Computed values

hcp Ru (space group P63/mmc), +1% biaxial strain in the (0001) plane; EAM (force field); E_strain 2.701 meV per atom; average of the two in-plane principal stresses (tension taken as positive) 1.732 GPa
Zr5TiN6 (space group P-3m1); GGA-PBE; mean density of states in a window of roughly ±0.4 eV centred on E_F 0.345 states/eV per atom
Ge5Si9 (space group C2), -0.8% (001) biaxial strain; GGA-PBE; electron band mass 0.28 m_0
PHF2 (space group P2_12_12_1), +2% (001) biaxial strain; rev-vdW-DF2; electron band mass 1.04 m_0
FeMnSr2O6 (space group P4/mmm), -1.6% (100) biaxial strain; GGA-PBEsol; calculated band-gap energy 0.00 eV
ZrTi3O8 (space group P2/m), +3% biaxial strain in the (100) plane; GGA-PBE; longest O–neighbour distance in the first coordination sphere 2.153 Å; (100) out-of-plane strain -3.544 %
B2 CoAl (space group Pm-3m), at 20 GPa; GGA-PBE (remark: without LO-TO splitting); highest optical phonon frequency at Γ 384 cm^-1
BiSbS3, two-dimensional (2D) nanosheet, uniaxial strain ε_yy = -1.5%, y in-plane and ⊥ shortest lattice vector; GGA-PBE (remark: doubtful); ionization potential 6.07 eV
Fe2RbCs3O5 (space group C2/c); PBE+U; V/N 23.1 A^3/atom
Nb2Si3C5 (space group R3m), at a pressure of 6 GPa; GGA-PBEsol; a 3.134 Å; lattice parameter c 40.27 Å; theoretical density 4.802 g/cm³; average nearest-neighbor distance 1.929 Å; d_min(Si–first shell) 1.878 Å; longest Si–neighbour distance in the first coordination sphere 1.907 Å
LiPt2Ge (space group Fm-3m); rev-vdW-DF2 (remark: doubtful: the cell is unstable against strain in DFT); C11 79.66 GPa; C12 187.4 GPa; C44 70.91 GPa
ordered Hf0.5Zr0.5Si0.5Ge0.5O4 (space group I-4m2), +1.2% (001) biaxial strain; HSE06@PBE; calculated band-gap energy 6.52 eV
ordered CdSe0.5Te0.5 (space group R3m); PBE+D3(BJ); E_f -0.34 eV atom⁻¹
Mo5Nb (space group Cmmm); PET-OMAD-S (machine-learned potential); V/N 15.7 A^3/atom
NbTaO5 (space group Pm), +1% (001) biaxial strain; PET-MAD-S 1.6 (machine-learned potential); E_strain 3.555 meV per atom; average of the two in-plane principal stresses (tension taken as positive) 4.136 GPa
lithium zinc antimonide (space group P4/nmm), +1% (100) biaxial strain; GGA-PBE; calculated band-gap energy 0.00 eV
Fe6Ta7 (space group R-3m), +0.8% (0001) biaxial strain; CHGNet 0.3.0 (machine-learned potential); E_strain 1.221 meV per atom; average of the two in-plane principal stresses (tension taken as positive) 1.868 GPa
Ge3Si5C5Sn3 (space group P3m1), +1% strain applied along the [1-100] axis; revTPSS; mean density of states in a window of roughly ±0.4 eV centred on E_F 0.161 states/eV per atom
NbTa2VO8 (space group Cmmm), -3% (010) biaxial strain; GGA-PBEsol; calculated band-gap energy 0.00 eV
SnCuAuAg (space group P3m1); GGA-PBEsol; a 3.025 Å; lattice parameter c 8.830 Å; theoretical density 11.56 g/cm³; average nearest-neighbor distance 2.728 Å
Zn3SSe2 (space group P3m1), +1% strain applied along the [1-100] axis; GW (G0W0@PBE); calculated minimum vertical band gap 2.341 eV
titanium (space group P6/mmm); r²SCAN; V/N 17.0 A^3/atom [measured: Ti (P63/mmc): volume = 17.66 Å³/atom (diffraction)]
Ti4In2CO (space group P-3m1); GGA-PBE; total DOS at the Fermi energy 0.545 states/eV per atom
ordered Cs0.5Rb0.5PbI3 (space group P4/mmm), at a pressure of 3 GPa; HSE; calculated band-gap energy 1.37 eV
ScGaP2O8 (space group P-4), +2% biaxial strain in the (001) plane; GGA-PBEsol; E_strain 1.014 meV per atom; average of the two in-plane principal stresses (tension taken as positive) 0.490 GPa
ordered Cd0.5Zn0.5MnTe2 (space group Cm), -1% (001) biaxial strain; GGA-PBEsol; magnetization M 1.25 μ_B/atom
ZrRuNiSi2 (space group I-4m2); SCAN; mean density of states in a window of roughly ±0.2 eV centred on E_F 0.426 states/eV per atom
L12 Ni3Fe (space group Pm-3m); WC; mean density of states in a window of roughly ±0.2 eV centred on E_F 0.704 states/eV per atom; Fermi-surface average of v_F 3.420 10⁵ m/s; spin polarization around the Fermi energy -58.74 %; maximum local spin moment 2.917 μ_B [measured: ordered moment = 2.99 μB (Cu3Au type, for Fe, ordered state)]
orthorhombic SnWO4; PBE0@PBE; calculated band-gap energy 2.46 eV [measured: band gap = 1.7 eV (α, approximate)]
CuAuTa2 (space group Pmmm); WC; mean density of states in a window of roughly ±0.2 eV centred on E_F 0.738 states/eV per atom; Fermi-surface average of v_F 4.769 10⁵ m/s
ordered AlAs0.75P0.25 (space group P-43m); GGA-PBEsol; E_f -0.47 eV atom⁻¹
ordered PbHf0.5Ti0.5O3 (space group I4mm); GGA-PBEsol; E_f -2.53 eV atom⁻¹